DFT results

| compound | space group | theory | remark | enthalpy of formation [eV per atom] | experiment |
|---|---|---|---|---|---|
| Al4Pt3Pd3Ca2 | No. 65 | TPSS | doubtful: it includes the strain energy of another functional's geometry | -0.90 | - |
| Co4TaTi3Si4 | No. 25 | PET-OMat-S (machine-learned potential) | - | -0.47 | - |
| Ga2Ru | No. 70 | MACE-MPA-0 (machine-learned potential) | - | -0.38 | formation enthalpy = -123 kJ/mol (give or take 0.017, by direct synthesis calorimetry) |
| ScTi2Ga4 | I4/mmm | PET-OMat-S (machine-learned potential) | - | -0.52 | - |